Benchmark for CuHgSeBr (Pmma)

### Volume
| source | value | notes |
|---|---|---|
| r2SCAN+D4 | 25.64 Å³/atom | calculated |
| PBE | 27.42 Å³/atom | calculated |
| r2SCAN+rVV10 | 25.37 Å³/atom | calculated |
| HSE06+D3 | 24.95 Å³/atom | calculated |
| experiment | 25.45 Å³/atom | diffraction |